Crystal  Symmetry  System  Functional  Remark  Result  lab value
InAl$_{2}$N$_{3}$ (indium aluminum nitride)  -  (11-20) film, film thickness ~10 Å, plane indexed on the ordered lattice, Sc replacing the outermost In atoms  DFT-PBE  -  mean nearest-neighbour distance 1.907 Å; height difference Δz between the highest and lowest atoms 8.574 Å; d$_{NN}$ between a substituted site and the rest of the film 1.991 Å  -
Pt$_{2}$GeSi  Pmma  (100) surface plane, d$_{slab}$ = 7.3 Å  DFT (LDA)  doubtful: it includes the strain energy of another functional's geometry  surface energy 0.9 J m-2  -
HgCdSTe  P3m1  (11-20) surface plane, d$_{slab}$ = 8.7 Å  DFT (r2SCAN)  -  ionization potential 5.8 eV  -
MgNiO$_{2}$ (magnesium nickel oxide)  C2/m  neutral nickel vacancy (site 2 of 2), 24-atom simulation cell  DFT-PBE  doubtful  average nearest-neighbor outward relaxation at the defect site 0.153 Å; greatest distance moved by any host atom 0.223 Å  -
Cd2SeTe  P3m1  (11-20) surface, 8.9 Å film  DFT (LDA)  -  ionization potential 5.8 eV  -
MnVBi2  P-3m1  (11-20) surface, 6.3 Å film  PET-OMat-S (machine-learned potential)  -  surface energy 0.8 J m-2  -
BiSbTe$_{3}$  R3m  sheet, thickness 1 layer  PET-MAD-S 1.6 (machine-learned potential)  doubtful: it includes the strain energy of another functional's geometry  ΔH$_{f}$ -0.2 eV atom⁻¹  -
IrWO$_{5}$ (iridium tungsten oxide)  Amm2  -  SevenNet-l3i5 (machine-learned potential)  -  bulk modulus 192 GPa  -
ScAlSi2O7  C2  -  DFT-PBEsol  -  atomic volume 10 Å³/atom  -
AuCuSn$_{2}$ intermetallic  -  (10-10) film, thickness of about 8 Å, with substitution of the outermost Sn by Sb  PW91  -  workfunction 4.9 eV  -
In$_{3}$GaSb$_{4}$ (indium gallium antimonide)  P-43m  -  DFT-PBEsol  -  density 5.652 g/cc; mean nearest-neighbour distance 2.732 Å; unit-cell edge length a 6.421 Å; mean interatomic distance between indium and its 4 nearest neighbouring atoms 2.815 Å; mean interatomic distance between gallium and its 4 nearest neighbouring atoms 2.682 Å  -
orthorhombic perovskite CaTiO$_{3}$  -  (001) surface plane, d$_{slab}$ = 8.0 Å  rigid-ion Morse (force field)  -  surface energy 1.7 J m-2  -
IrTe$_{2}$ (iridium telluride)  C2/m  (001) surface plane, d$_{slab}$ = 8.8 Å  DFT-PBEsol  -  workfunction 4.5 eV  IrTe2 (P-3m1): work function 5.3 eV (single crystal, (001) face, 298 K, photoemission secondary-electron edge)
In2PAs  R3m  Si substituting for In (next to 4 As), 25% Si  DFT-PBEsol  -  theoretical E$_{LUMO}$ − E$_{HOMO}$ 0.000 eV  -
AlBr$_{3}$ (aluminum bromide)  C2/m  sheet, thickness of 2 layers  HSE06@PBE  -  theoretical minimum vertical band gap 5.083 eV  -
MgZnO2  P3m1  (11-20) surface, 4.9 Å film  DFT-PBE  -  EA 3.5 eV  -